Relaxed structures from a DFT study of interstitial Ni in Nb2O5 (C2/c)

They can include metastable forms and reference structures, such as a clean host or a free molecule. Learned potentials proposed many of the starting structures, and made any amorphous part.

A periodic cell (Nb20NiO50, charge +2, atomic moments summing to 2 μB), relaxed in r2SCAN:
71
Lattice="6.3972 -7.3394 0.0298 -7.8231 -2.4465 5.3619 -4.9713 -7.3394 -5.4214" pbc="T T T"
Nb -0.683 -13.464 -4.076
Nb -3.57 -11.065 -4.11
O -5.326 -6.91 -4.094
Nb -3.54 -6.194 -4.085
O -1.731 -15.031 -3.4
O -1.737 -10.162 -3.406
O 2.11 -11.966 -2.929
O -4.263 -9.523 -2.946
O -0.696 -12.514 -2.527
O -7.131 -10.057 -2.543
O -0.711 -7.635 -2.507
O -3.233 -11.883 -2.027
O 3.159 -9.422 -2.021
O -3.238 -6.98 -2.037
O -6.035 -12.661 -1.356
Nb -1.496 -10.966 -1.428
Nb 2.242 -10.993 -1.417
Nb -4.26 -8.533 -1.42
O -6.033 -7.798 -1.379
Nb -1.416 -6.113 -1.359
Nb 2.142 -6.071 -1.354
Nb -4.266 -13.41 -1.331
Nb -7.818 -8.523 -1.349
O 0.35 -5.356 -1.345
O 0.357 -10.336 -1.231
O -2.435 -14.299 -0.7
O -8.848 -11.867 -0.735
O -2.441 -9.423 -0.721
O 3.939 -6.969 -0.694
O -2.486 -4.544 -0.715
O -4.961 -14.968 -0.215
O -4.966 -10.076 -0.247
O 1.417 -7.622 -0.208
O -5 -5.192 -0.168
O 1.42 -2.747 -0.221
O -7.817 -14.391 0.142
O -1.379 -11.899 0.22
O -7.806 -9.505 0.183
O -1.426 -7.076 0.188
O -1.531 -2.17 0.178
O -10.337 -10.172 0.639
O -3.924 -12.582 0.665
Ni 0.374 -11.043 0.722
O -3.944 -7.751 0.656
O 2.446 -5.263 0.695
O -4.089 -2.848 0.719
O -6.743 -11.792 1.346
Nb -8.518 -11.064 1.311
Nb -4.968 -11.023 1.301
O -6.757 -6.883 1.332
Nb -8.562 -6.173 1.328
O -0.389 -4.436 1.331
O -0.331 -9.352 1.397
Nb -2.13 -8.612 1.352
Nb 1.496 -8.454 1.397
Nb -4.942 -6.283 1.36
Nb -2.168 -3.715 1.358
O -3.157 -10.147 1.991
O -9.572 -7.705 1.971
O -3.188 -5.264 2
O -5.727 -4.566 2.432
O -5.679 -9.492 2.465
O 0.659 -7.035 2.519
O -8.544 -5.164 2.848
O -2.146 -7.604 2.865
O -4.67 -6.955 3.361
O -4.664 -2.071 3.406
Nb -2.847 -10.959 4.042
Nb -2.839 -6.052 4.031
Nb -5.668 -3.609 4.042
O -1.061 -10.244 4.077

A periodic cell (Nb20NiO50, charge +2, net moment 2 μB), relaxed in HSE06:
71
Lattice="6.3972 -7.3394 0.0298 -7.8231 -2.4465 5.3619 -4.9713 -7.3394 -5.4214" pbc="T T T"
Nb -3.528 -11.024 -4.074
O -5.323 -6.789 -4.054
Nb -0.746 -13.505 -4.047
Nb -3.507 -6.275 -4.011
O -1.738 -15.015 -3.388
O -1.723 -10.119 -3.397
O 2.125 -11.905 -2.871
O -4.216 -9.509 -2.858
O -0.755 -12.491 -2.581
O -7.148 -10.061 -2.611
O -0.75 -7.591 -2.6
O -3.247 -11.905 -2.055
O 3.151 -9.439 -1.953
O -3.25 -6.981 -2.044
Nb -4.146 -13.45 -1.425
Nb -1.437 -10.973 -1.361
Nb -7.828 -8.568 -1.407
Nb -4.242 -8.528 -1.371
O -6.047 -7.911 -1.376
Nb -1.425 -6.058 -1.377
O -6.046 -12.868 -1.266
Nb 2.164 -10.951 -1.306
O 0.36 -10.349 -1.315
Nb 2.148 -6.079 -1.285
O 0.366 -5.43 -1.328
O -8.831 -11.905 -0.752
O -2.49 -14.353 -0.717
O -2.454 -9.447 -0.72
O 3.969 -6.99 -0.662
O -2.451 -4.554 -0.709
O -4.945 -10.044 -0.164
O -4.94 -5.175 -0.174
O -4.969 -14.964 -0.09
O 1.474 -7.612 -0.118
O 1.468 -2.724 -0.143
O -7.802 -14.356 0.131
O -1.557 -11.977 0.111
O -7.862 -9.541 0.083
O -1.458 -7.069 0.097
O -1.446 -2.181 0.141
O -10.351 -10.163 0.626
Ni -6.042 -13.475 0.716
O -4.098 -12.597 0.718
O -3.957 -7.676 0.656
O 2.469 -5.225 0.691
O -3.949 -2.801 0.659
Nb -8.542 -11.052 1.306
O -0.353 -9.245 1.323
Nb -2.125 -8.562 1.296
O -6.781 -6.785 1.303
Nb -8.571 -6.16 1.314
Nb -4.978 -6.16 1.301
Nb -2.137 -3.715 1.326
O -6.731 -11.72 1.35
Nb -4.888 -10.894 1.384
Nb 1.445 -8.628 1.351
O -0.35 -4.346 1.36
O -3.164 -10.111 1.991
O -9.576 -7.687 1.976
O -3.149 -5.242 1.999
O 0.723 -7.08 2.533
O -5.651 -4.647 2.521
O -5.689 -9.499 2.56
O -2.158 -7.6 2.787
O -8.595 -5.153 2.776
O -4.671 -2.118 3.347
O -4.649 -7.013 3.377
O -1.063 -10.35 4.039
Nb -2.93 -6.083 3.954
Nb -5.672 -3.647 3.99
Nb -2.858 -10.978 4.057

A periodic cell (Nb20NiO50, charge +1, net moment 1 μB), relaxed in HSE06 with forces of up to 0.21 eV/Å left:
71
Lattice="6.3972 -7.3394 0.0298 -7.8231 -2.4465 5.3619 -4.9713 -7.3394 -5.4214" pbc="T T T"
Nb -0.754 -13.509 -4.062
Nb -3.529 -11.043 -4.074
O -5.327 -6.776 -4.062
Nb -3.523 -6.22 -4
O -1.738 -15.02 -3.391
O -1.741 -10.119 -3.414
O 2.118 -11.895 -2.854
O -4.219 -9.528 -2.843
O -0.746 -12.485 -2.603
O -7.147 -10.061 -2.614
O -0.78 -7.597 -2.585
O -3.227 -11.904 -2.039
O 3.171 -9.457 -1.983
O -3.269 -6.986 -2.042
Nb -4.17 -13.423 -1.367
Nb -1.423 -10.982 -1.358
Nb -7.834 -8.558 -1.401
Nb -4.241 -8.55 -1.356
O -6.04 -7.924 -1.375
Nb -1.432 -6.066 -1.362
O -6.049 -12.816 -1.282
Nb 2.155 -10.951 -1.295
O 0.372 -10.318 -1.34
Nb 2.158 -6.099 -1.33
O 0.362 -5.453 -1.342
O -8.85 -11.907 -0.758
O -2.457 -14.366 -0.719
O -2.45 -9.463 -0.702
O 3.952 -7.01 -0.671
O -2.446 -4.552 -0.704
O -4.942 -10.09 -0.156
O -4.925 -5.17 -0.178
O -4.976 -14.882 -0.051
O 1.458 -7.61 -0.112
O 1.459 -2.722 -0.135
O -7.879 -14.418 0.069
O -1.397 -11.977 0.098
O -7.872 -9.538 0.085
O -1.473 -7.079 0.104
O -1.452 -2.179 0.128
O -10.375 -10.126 0.624
Ni -6.176 -13.384 0.747
O -3.806 -12.557 0.652
O -3.96 -7.692 0.658
O 2.442 -5.236 0.694
O -3.954 -2.786 0.664
Nb -8.599 -11.03 1.304
O -0.358 -9.235 1.339
Nb -2.153 -8.598 1.316
O -6.747 -6.803 1.281
Nb -8.563 -6.151 1.318
Nb -4.977 -6.168 1.3
Nb -2.147 -3.708 1.322
O -6.789 -11.663 1.37
Nb -4.919 -11.026 1.353
Nb 1.434 -8.604 1.364
O -0.357 -4.346 1.357
O -3.153 -10.126 1.997
O -9.573 -7.682 1.991
O -3.153 -5.235 1.996
O -5.66 -4.642 2.515
O -5.662 -9.537 2.553
O 0.741 -7.084 2.591
O -2.161 -7.594 2.791
O -8.543 -5.166 2.799
O -4.667 -7.014 3.345
O -4.671 -2.127 3.356
Nb -2.855 -10.982 4.034
O -1.065 -10.338 4.042
Nb -2.921 -6.082 3.954
Nb -5.675 -3.652 3.99

A periodic cell (Nb20NiO50), relaxed in HSE06 with forces of up to 0.21 eV/Å left:
71
Lattice="6.3972 -7.3394 0.0298 -7.8231 -2.4465 5.3619 -4.9713 -7.3394 -5.4214" pbc="T T T"
Nb -0.711 -13.425 -4.082
Nb -3.533 -11.037 -4.064
O -5.336 -6.782 -4.096
Nb -3.537 -6.154 -4.089
O -1.71 -14.993 -3.405
O -1.742 -10.108 -3.386
O -4.261 -9.515 -2.878
O 2.193 -11.988 -2.842
O -0.737 -12.459 -2.6
O -7.141 -10.045 -2.639
O -0.748 -7.619 -2.607
O -3.234 -11.861 -2.007
O 3.154 -9.454 -2.013
O -3.25 -7.015 -2.049
Nb -4.219 -13.394 -1.361
O -6.041 -12.794 -1.418
Nb 2.169 -10.978 -1.368
Nb -1.438 -10.904 -1.363
O 0.401 -10.323 -1.442
Nb -7.85 -8.545 -1.386
Nb -4.28 -8.514 -1.402
O -6.068 -7.872 -1.392
Nb -1.446 -6.105 -1.383
Nb 2.154 -6.066 -1.363
O 0.343 -5.462 -1.359
O -8.857 -11.914 -0.787
O -2.46 -14.372 -0.692
O -2.508 -9.405 -0.746
O 3.941 -6.996 -0.694
O -2.437 -4.583 -0.714
O -4.949 -14.943 -0.167
O -4.95 -10.053 -0.168
O -4.95 -5.153 -0.163
O 1.463 -7.601 -0.146
O 1.472 -2.725 -0.138
O -7.86 -14.408 0.051
O -1.441 -12.107 0.082
O -7.837 -9.528 0.091
O -1.453 -7.119 0.087
O -1.474 -2.184 0.095
O -10.345 -10.123 0.609
O -3.978 -7.677 0.631
O -3.938 -2.78 0.639
O -3.95 -12.57 0.668
O 2.437 -5.219 0.69
Ni -0.614 -10.781 1.017
O -6.762 -11.684 1.29
Nb -8.553 -11.058 1.276
Nb -4.959 -11.04 1.316
Nb -2.149 -8.654 1.25
O -6.747 -6.803 1.341
Nb -8.555 -6.2 1.31
Nb -4.943 -6.179 1.305
O -0.357 -4.339 1.325
Nb -2.152 -3.701 1.306
Nb 1.58 -8.528 1.357
O -0.266 -9.077 1.524
O -3.223 -10.131 2.003
O -9.555 -7.711 1.951
O -3.19 -5.217 1.974
O -5.755 -4.514 2.424
O -5.682 -9.517 2.537
O 0.816 -7.01 2.571
O -2.239 -7.624 2.76
O -8.588 -5.164 2.771
O -4.714 -6.968 3.328
O -4.64 -2.12 3.374
Nb -2.877 -10.968 4.01
Nb -2.839 -6.119 3.95
Nb -5.649 -3.647 4.018
O -1.065 -10.363 4.055

A periodic cell (Nb20NiO50, charge +2, net moment 2 μB), relaxed in DD-RSH-CAM with forces of up to 0.12 eV/Å left:
71
Lattice="6.3972 -7.3394 0.0298 -7.8231 -2.4465 5.3619 -4.9713 -7.3394 -5.4214" pbc="T T T"
Nb -0.748 -13.498 -4.057
Nb -3.522 -11.019 -4.065
O -5.319 -6.752 -4.052
Nb -3.496 -6.277 -4.003
O -1.735 -15.002 -3.384
O -1.719 -10.109 -3.392
O 2.138 -11.908 -2.852
O -4.199 -9.517 -2.837
O -0.768 -12.481 -2.604
O -7.165 -10.05 -2.635
O -0.762 -7.584 -2.625
O -3.249 -11.92 -2.061
O -3.251 -6.992 -2.052
O 3.148 -9.447 -1.955
Nb -4.146 -13.457 -1.416
Nb -1.443 -10.98 -1.37
Nb -7.834 -8.575 -1.417
Nb -4.239 -8.535 -1.363
O -6.048 -7.951 -1.379
Nb -1.429 -6.063 -1.386
O -6.049 -12.908 -1.258
Nb 2.17 -10.958 -1.299
O 0.358 -10.391 -1.316
Nb 2.154 -6.084 -1.273
O 0.367 -5.469 -1.328
O -2.495 -14.363 -0.715
O -8.828 -11.918 -0.749
O -2.452 -9.459 -0.715
O 3.973 -7 -0.656
O -2.449 -4.564 -0.707
O -4.924 -5.165 -0.15
O -4.956 -14.953 -0.053
O -4.93 -10.028 -0.142
O 1.49 -7.603 -0.096
O 1.484 -2.718 -0.12
O -7.812 -14.356 0.114
O -1.575 -11.987 0.088
O -7.876 -9.551 0.06
O -1.475 -7.078 0.072
O -1.462 -2.189 0.119
O -10.349 -10.157 0.62
O -3.96 -7.662 0.649
Ni -6.059 -13.473 0.741
O -4.112 -12.582 0.718
O 2.469 -5.216 0.685
O -3.952 -2.789 0.651
O -6.727 -11.696 1.343
Nb -8.542 -11.047 1.297
O -0.351 -9.203 1.319
Nb -2.129 -8.554 1.285
O -6.784 -6.745 1.302
Nb -8.579 -6.152 1.306
Nb -4.974 -6.153 1.308
Nb -2.143 -3.709 1.317
Nb -4.881 -10.882 1.391
Nb 1.451 -8.62 1.359
O -0.35 -4.304 1.354
O -3.163 -10.097 1.996
O -9.571 -7.679 1.983
O -3.145 -5.23 2.004
O -5.635 -4.658 2.544
O -5.671 -9.506 2.583
O 0.736 -7.088 2.555
O -2.172 -7.59 2.761
O -8.613 -5.144 2.752
O -4.674 -2.129 3.34
O -4.647 -7.024 3.375
Nb -2.935 -6.091 3.943
Nb -2.862 -10.985 4.049
O -1.062 -10.393 4.037
Nb -5.665 -3.656 3.998

A periodic cell (Nb20NiO50, charge +4), relaxed in HSE06 with forces of up to 0.14 eV/Å left:
71
Lattice="6.3972 -7.3394 0.0298 -7.8231 -2.4465 5.3619 -4.9713 -7.3394 -5.4214" pbc="T T T"
Nb -0.706 -13.393 -4.133
Nb -3.567 -11.02 -4.145
O -5.338 -6.799 -4.146
Nb -3.559 -6.214 -4.069
O -1.767 -14.987 -3.44
O -1.711 -10.121 -3.387
O 2.108 -11.959 -2.902
O -4.233 -9.533 -2.911
O -7.216 -10.027 -2.653
O -0.723 -12.474 -2.619
O -0.768 -7.594 -2.624
O 3.131 -9.435 -2.07
O -3.27 -6.99 -2.101
O -3.222 -11.904 -2.001
Nb -1.618 -10.99 -1.485
O -6.043 -12.73 -1.359
Nb 2.28 -11.004 -1.444
Nb -7.832 -8.506 -1.389
Nb -4.273 -8.529 -1.441
O -6.046 -7.876 -1.424
Nb -1.429 -6.129 -1.409
O 0.33 -5.444 -1.36
Nb -4.296 -13.464 -1.273
Nb 2.124 -6.102 -1.35
O 0.349 -10.421 -1.105
O -8.877 -11.877 -0.786
O -2.423 -14.291 -0.716
O -2.468 -9.452 -0.747
O 3.916 -6.98 -0.725
O -2.538 -4.578 -0.725
O -4.933 -14.922 -0.152
O -4.955 -10.036 -0.205
O 1.418 -7.575 -0.167
O 1.441 -2.723 -0.207
O -5.066 -5.055 -0.062
O -7.873 -14.391 0.026
O -7.855 -9.505 0.078
O -1.466 -7.117 0.076
O -1.68 -2.189 0.092
O -1.251 -11.776 0.225
O -3.88 -12.515 0.619
Ni 0.416 -10.997 0.647
O -10.378 -10.133 0.572
O -3.975 -7.678 0.607
O 2.431 -5.204 0.672
O -4.283 -2.835 0.71
O -6.758 -11.673 1.324
Nb -8.533 -11.036 1.253
Nb -4.967 -10.988 1.287
O -0.323 -9.378 1.32
Nb -2.144 -8.614 1.301
O -6.758 -6.788 1.301
Nb -8.596 -6.154 1.318
O -0.395 -4.333 1.314
Nb -2.166 -3.73 1.332
Nb 1.483 -8.348 1.429
Nb -4.963 -6.324 1.432
O -3.175 -10.096 1.969
O -9.572 -7.646 1.964
O -3.201 -5.236 1.994
O -5.766 -4.441 2.31
O -5.663 -9.475 2.496
O 0.622 -7.036 2.562
O -2.196 -7.585 2.744
O -8.6 -5.143 2.783
O -4.731 -6.923 3.307
O -4.718 -2.064 3.394
Nb -2.899 -10.962 4.015
Nb -2.852 -6.02 3.974
Nb -5.683 -3.573 4.006
O -1.086 -10.35 4.061

A periodic cell (Nb20NiO50, charge +3, net moment 3 μB), relaxed in HSE06 with forces of up to 0.10 eV/Å left:
71
Lattice="6.3972 -7.3394 0.0298 -7.8231 -2.4465 5.3619 -4.9713 -7.3394 -5.4214" pbc="T T T"
Nb -0.695 -13.405 -4.149
Nb -3.575 -11.031 -4.139
O -5.338 -6.794 -4.134
Nb -3.55 -6.177 -4.079
O -1.748 -14.981 -3.437
O -1.739 -10.116 -3.418
O 2.113 -11.963 -2.881
O -4.245 -9.535 -2.907
O -0.737 -12.471 -2.641
O -7.201 -10.024 -2.645
O -0.769 -7.596 -2.606
O 3.127 -9.441 -2.054
O -3.265 -6.997 -2.08
O -3.228 -11.907 -2.022
Nb -1.566 -10.969 -1.496
O -6.048 -12.741 -1.377
Nb 2.234 -10.993 -1.422
Nb -7.836 -8.511 -1.382
Nb -4.267 -8.535 -1.438
O -6.045 -7.883 -1.408
Nb -1.448 -6.111 -1.4
Nb 2.125 -6.071 -1.368
O 0.325 -5.442 -1.372
Nb -4.282 -13.432 -1.317
O 0.324 -10.427 -1.211
O -8.872 -11.871 -0.769
O -2.457 -9.451 -0.758
O -2.432 -14.305 -0.713
O 3.92 -6.982 -0.722
O -2.532 -4.563 -0.725
O -4.936 -14.928 -0.16
O -4.948 -10.048 -0.201
O 1.425 -7.569 -0.17
O 1.431 -2.715 -0.192
O -5.026 -5.115 -0.07
O -7.874 -14.39 0.023
O -7.855 -9.501 0.091
O -1.475 -7.094 0.086
O -1.611 -2.178 0.086
O -1.359 -11.856 0.174
O -3.92 -12.538 0.63
O -10.37 -10.126 0.597
O -3.968 -7.702 0.615
Ni 0.299 -11.016 0.746
O 2.42 -5.204 0.656
O -4.182 -2.797 0.706
O -6.763 -11.673 1.315
Nb -8.54 -11.032 1.27
Nb -4.969 -11.003 1.291
O -0.335 -9.309 1.329
Nb -2.158 -8.593 1.307
O -6.766 -6.784 1.317
Nb -8.597 -6.158 1.302
O -0.409 -4.325 1.307
Nb -2.186 -3.704 1.321
Nb 1.529 -8.381 1.396
Nb -4.954 -6.301 1.378
O -3.169 -10.099 1.966
O -9.584 -7.657 1.962
O -3.198 -5.23 1.994
O -5.738 -4.5 2.415
O -5.66 -9.484 2.5
O 0.657 -7.049 2.569
O -2.189 -7.58 2.755
O -8.599 -5.137 2.762
O -4.706 -6.942 3.311
O -4.7 -2.072 3.397
Nb -2.893 -10.959 4.007
Nb -2.867 -6.015 3.972
Nb -5.681 -3.567 4.04
O -1.086 -10.333 4.05

A periodic cell (Nb20NiO50, charge +3, net moment 1 μB), relaxed in HSE06:
71
Lattice="6.3972 -7.3394 0.0298 -7.8231 -2.4465 5.3619 -4.9713 -7.3394 -5.4214" pbc="T T T"
Nb -0.699 -13.399 -4.137
Nb -3.565 -11.017 -4.147
O -5.343 -6.783 -4.126
Nb -3.548 -6.176 -4.084
O -1.753 -14.968 -3.428
O -1.746 -10.115 -3.421
O 2.114 -11.96 -2.867
O -4.247 -9.524 -2.908
O -0.729 -12.451 -2.635
O -7.183 -10.017 -2.635
O -0.773 -7.601 -2.613
O 3.131 -9.436 -2.051
O -3.265 -6.999 -2.077
O -3.242 -11.908 -2.033
Nb -1.59 -10.997 -1.456
O -6.048 -12.741 -1.384
Nb 2.259 -10.99 -1.41
Nb -7.83 -8.51 -1.379
Nb -4.268 -8.535 -1.434
O -6.045 -7.87 -1.403
Nb -1.449 -6.124 -1.401
Nb 2.119 -6.085 -1.356
O 0.322 -5.45 -1.373
Nb -4.283 -13.441 -1.329
O 0.338 -10.426 -1.103
O -8.874 -11.873 -0.787
O -2.451 -14.317 -0.719
O -2.465 -9.453 -0.745
O 3.917 -6.982 -0.717
O -2.529 -4.575 -0.72
O -4.954 -14.929 -0.161
O -4.956 -10.043 -0.197
O 1.418 -7.573 -0.165
O 1.439 -2.712 -0.214
O -7.877 -14.389 0.019
O -5.063 -5.059 -0.044
O -1.429 -11.899 0.144
O -7.856 -9.505 0.089
O -1.464 -7.114 0.083
O -1.569 -2.179 0.08
O -3.947 -12.55 0.636
O -10.375 -10.124 0.58
O -3.973 -7.676 0.619
Ni 0.38 -11.002 0.693
O 2.42 -5.201 0.655
O -4.088 -2.766 0.701
O -6.771 -11.675 1.322
Nb -8.554 -11.039 1.265
Nb -4.976 -11.01 1.289
O -0.318 -9.363 1.333
Nb -2.136 -8.615 1.306
O -6.769 -6.786 1.313
Nb -8.606 -6.151 1.301
O -0.396 -4.315 1.304
Nb -2.181 -3.696 1.332
Nb 1.536 -8.406 1.394
Nb -4.966 -6.308 1.41
O -3.171 -10.098 1.958
O -9.592 -7.66 1.96
O -3.196 -5.223 1.993
O -5.759 -4.455 2.346
O -5.663 -9.486 2.508
O 0.648 -7.068 2.566
O -2.19 -7.587 2.748
O -8.603 -5.136 2.761
O -4.724 -6.928 3.305
O -4.695 -2.079 3.389
Nb -2.888 -10.953 4.01
O -1.081 -10.322 4.043
Nb -2.862 -6.016 3.968
Nb -5.684 -3.569 4.015

A periodic cell (Nb20NiO50, charge +1, net moment 1 μB), relaxed in HSE06 with forces of up to 0.18 eV/Å left:
71
Lattice="6.3972 -7.3394 0.0298 -7.8231 -2.4465 5.3619 -4.9713 -7.3394 -5.4214" pbc="T T T"
Nb -0.747 -13.5 -4.051
Nb -3.523 -11.017 -4.07
O -5.331 -6.796 -4.05
Nb -3.505 -6.293 -3.999
O -1.73 -15.009 -3.386
O -1.739 -10.117 -3.4
O 2.118 -11.902 -2.865
O -4.219 -9.508 -2.863
O -0.742 -12.48 -2.587
O -7.14 -10.052 -2.622
O -0.737 -7.596 -2.599
O -3.239 -11.905 -2.045
O 3.146 -9.43 -1.974
O -3.258 -6.993 -2.044
Nb -4.147 -13.437 -1.385
Nb -1.434 -10.972 -1.359
Nb -7.826 -8.572 -1.406
Nb -4.255 -8.56 -1.351
O -6.046 -7.905 -1.38
Nb -1.431 -6.069 -1.383
O -6.042 -12.863 -1.26
Nb 2.166 -10.949 -1.298
O 0.369 -10.338 -1.319
Nb 2.14 -6.073 -1.28
O 0.347 -5.416 -1.327
O -8.84 -11.903 -0.758
O -2.473 -14.378 -0.725
O -2.432 -9.445 -0.71
O 3.968 -6.986 -0.652
O -2.449 -4.549 -0.707
O -4.93 -10.064 -0.205
O -4.94 -5.163 -0.169
O -4.975 -14.98 -0.079
O 1.465 -7.596 -0.113
O 1.464 -2.73 -0.148
O -7.805 -14.363 0.118
O -1.509 -11.966 0.108
O -7.847 -9.554 0.083
O -1.463 -7.067 0.094
O -1.448 -2.174 0.126
O -10.359 -10.168 0.614
Ni -6.086 -13.504 0.736
O -3.997 -12.664 0.662
O -3.969 -7.679 0.661
O 2.466 -5.214 0.703
O -3.95 -2.786 0.655
O -6.784 -11.791 1.348
Nb -8.532 -11.065 1.305
O -0.341 -9.239 1.332
Nb -2.134 -8.574 1.308
O -6.791 -6.771 1.266
Nb -5.011 -6.172 1.297
Nb -8.635 -6.139 1.308
Nb -2.141 -3.708 1.313
Nb -4.917 -10.88 1.393
Nb 1.44 -8.607 1.363
O -0.352 -4.338 1.364
O -3.115 -10.075 2.02
O -9.582 -7.699 1.983
O -3.144 -5.223 2.003
O -5.662 -4.648 2.518
O -5.692 -9.465 2.567
O 0.738 -7.093 2.566
O -2.14 -7.572 2.786
O -8.597 -5.153 2.785
O -4.663 -2.128 3.346
O -4.652 -6.998 3.367
Nb -2.929 -6.082 3.929
Nb -2.858 -10.963 4.042
O -1.058 -10.351 4.048
Nb -5.662 -3.655 3.989

A periodic cell (Nb20NiO50), relaxed in HSE06:
71
Lattice="6.3972 -7.3394 0.0298 -7.8231 -2.4465 5.3619 -4.9713 -7.3394 -5.4214" pbc="T T T"
Nb -0.684 -13.478 -4.1
Nb -3.543 -11.04 -4.112
O -5.321 -6.779 -4.085
Nb -3.486 -6.129 -4.08
O -1.775 -10.099 -3.478
O -1.729 -14.996 -3.404
O 2.123 -11.978 -2.859
O -4.253 -9.529 -2.883
O -0.757 -12.476 -2.626
O -7.168 -10.033 -2.634
O -0.766 -7.585 -2.611
O -3.303 -11.918 -2.05
O 3.138 -9.453 -2.013
O -3.259 -7.015 -2.039
Nb -1.542 -10.938 -1.51
O -6.062 -12.758 -1.384
Nb 2.196 -10.997 -1.388
Nb -7.845 -8.512 -1.399
Nb -4.262 -8.536 -1.41
O -6.053 -7.885 -1.397
Nb -1.453 -6.089 -1.406
O 0.345 -5.429 -1.363
Nb -4.278 -13.398 -1.349
Nb 2.115 -6.085 -1.333
O 0.39 -10.413 -1.234
O -2.441 -14.327 -0.726
O -8.857 -11.885 -0.748
O -2.475 -9.439 -0.727
O 3.949 -6.986 -0.684
O -2.48 -4.562 -0.712
O -4.959 -14.949 -0.181
O -4.954 -10.052 -0.177
O 1.425 -2.717 -0.175
O 1.454 -7.583 -0.146
O -4.967 -5.187 -0.098
O -7.871 -14.4 0.068
O -7.86 -9.522 0.076
O -1.431 -7.066 0.084
O -1.562 -2.18 0.088
O -1.398 -11.919 0.204
O -3.959 -12.566 0.623
O -10.372 -10.121 0.599
O -3.999 -7.706 0.642
O 2.423 -5.213 0.677
O -4.07 -2.808 0.708
Ni 0.327 -11.06 0.756
Nb -8.5 -11.046 1.275
Nb -4.902 -11.005 1.325
O -0.293 -9.281 1.344
Nb -2.164 -8.543 1.284
O -6.752 -6.818 1.332
Nb -8.521 -6.085 1.26
O -0.391 -4.324 1.318
Nb -2.171 -3.7 1.317
O -6.751 -11.678 1.359
Nb 1.465 -8.482 1.399
Nb -4.939 -6.273 1.389
O -9.594 -7.655 1.928
O -3.224 -10.181 2.026
O -3.18 -5.226 1.998
O -5.682 -9.495 2.538
O -5.707 -4.565 2.503
O 0.696 -7.069 2.569
O -2.218 -7.583 2.796
O -8.579 -5.178 2.792
O -4.692 -6.967 3.349
O -4.676 -2.089 3.38
Nb -2.894 -10.958 3.99
O -1.079 -10.334 4.042
Nb -2.878 -6.068 4.002
Nb -5.686 -3.59 4.059

A periodic cell (Nb20NiO50, charge +2, net moment 2 μB), relaxed in HSE06:
71
Lattice="6.3972 -7.3394 0.0298 -7.8231 -2.4465 5.3619 -4.9713 -7.3394 -5.4214" pbc="T T T"
Nb -0.699 -13.455 -4.096
Nb -3.553 -11.054 -4.091
O -5.324 -6.799 -4.098
Nb -3.526 -6.182 -4.071
O -1.737 -15.004 -3.4
O -1.723 -10.135 -3.392
O 2.149 -11.973 -2.86
O -4.226 -9.54 -2.87
O -0.732 -12.493 -2.605
O -7.169 -10.046 -2.616
O -0.75 -7.615 -2.581
O -3.223 -11.907 -2.014
O 3.151 -9.459 -2.026
O -3.245 -7.011 -2.045
O -6.031 -12.769 -1.357
Nb -1.505 -10.976 -1.437
Nb 2.251 -11.003 -1.396
Nb -7.829 -8.532 -1.365
Nb -4.246 -8.54 -1.401
O -6.034 -7.904 -1.382
Nb -1.431 -6.121 -1.378
Nb -4.248 -13.418 -1.313
Nb 2.156 -6.081 -1.342
O 0.35 -5.464 -1.348
O 0.35 -10.422 -1.237
O -2.428 -14.33 -0.691
O -8.848 -11.894 -0.738
O -2.434 -9.458 -0.722
O 3.944 -7 -0.69
O -2.49 -4.567 -0.718
O -4.929 -10.063 -0.172
O -4.924 -14.952 -0.148
O 1.452 -7.597 -0.135
O -4.969 -5.178 -0.091
O 1.458 -2.729 -0.144
O -7.855 -14.408 0.068
O -7.844 -9.521 0.111
O -1.464 -7.094 0.112
O -1.558 -2.191 0.111
O -1.405 -11.91 0.161
O -10.347 -10.142 0.63
O -3.928 -12.564 0.662
Ni 0.355 -11.028 0.746
O -3.953 -7.715 0.656
O 2.439 -5.229 0.686
O -4.098 -2.811 0.717
O -6.747 -11.686 1.331
Nb -8.534 -11.055 1.297
Nb -4.953 -11.024 1.318
Nb -2.145 -8.605 1.335
O -6.749 -6.789 1.338
Nb -8.569 -6.166 1.316
O -0.385 -4.339 1.332
Nb -2.174 -3.713 1.343
O -0.333 -9.273 1.379
Nb 1.509 -8.447 1.413
Nb -4.933 -6.275 1.381
O -3.149 -10.119 1.994
O -9.562 -7.676 1.973
O -3.179 -5.241 2.005
O -5.641 -9.509 2.533
O -5.698 -4.565 2.491
O 0.708 -7.052 2.59
O -2.176 -7.591 2.791
O -8.578 -5.151 2.782
O -4.676 -6.981 3.347
O -4.673 -2.099 3.409
Nb -2.863 -10.972 4.03
Nb -2.85 -6.058 4.015
O -1.066 -10.349 4.076
Nb -5.659 -3.611 4.056
